compound; space group; case; theory; mean atomic volume [Å^3/atom]; measured
Ni4Ta5P4; I4/m; -; r²SCAN; 13; -
GaCaGeN3; Cc; -; r²SCAN; 13; -
Ti2C; R-3m; -; r²SCAN; 13; -
IrRu2Nb2; I4/mmm; -; r²SCAN; 15; -
TiPbCa2O6; R3; -; r²SCAN; 13; -
Nb2MgN2; P-3m1; -; vdW-DF-cx; 12; -
NaSi2N3; P3_1; -; r²SCAN; 10; NaSi2N3 (Cmc21): volume = 10.59 Å³/atom (293 K, diffraction)
SrLa4AcGa5HfO18; P3; -; r²SCAN; 12; -
aluminum tantalate (AlTaO4); P2/c; -; r²SCAN; 10; AlTaO4 (C2/m): volume = 11.73 Å³/atom (diffraction)
BeTi6Ge2; P-62m; -; r²SCAN; 16; -
HP3-silicon disulfide; -; -; r²SCAN; 22; volume = 21.34 Å³/atom (diffraction)
Co2CaO4; Pmmn; -; GGA-PBEsol; 11; -
Ni3Ti2Si; P6_3/mmc; -; r²SCAN; 12; -
W2TaB6; R-3m; -; r²SCAN; 9; -
AlFe10Mn4B4; P-4m2; -; r²SCAN; 10; -
AlTh; Cmcm; -; r²SCAN; 27; -
Al2IrNi4Ti; I4/mmm; -; r²SCAN; 12; -
Ge2Si2O7; C2/c; -; r²SCAN; 12; -
T2-Ta5SiB2; I4/mcm; -; r²SCAN; 14; -
Hf3MgN; Pm-3m; -; r²SCAN; 18; -
Th6HgTe5; P4/mmm; -; r2SCAN+rVV10; 28; -
Ti4Ga2N; P4/mmm; -; r²SCAN; 14; -
HfZrSi; Fmmm; -; r²SCAN; 19; -
Os2TaZr3Hf3; I4mm; -; r²SCAN; 20; -
HfGe; Cmcm; -; r²SCAN; 18; -
36H-silicon carbide; -; -; r²SCAN; 10; volume = 10.33 Å³/atom (diffraction)
CoTa3; P4/mmm; without spin polarization; r²SCAN; 16; -
Re20Zn3Al7; Cmmm; -; r²SCAN; 14; -
Sc2YTe3; P6_3/mmc; -; r2SCAN+rVV10; 27; -
Rh2CoFe4Mn; P4/mmm; -; r²SCAN; 13; -
SnHf2O6; P4_2/mnm; -; r²SCAN; 12; -
SnCuY; P6_3/mmc; -; r2SCAN+rVV10; 22; -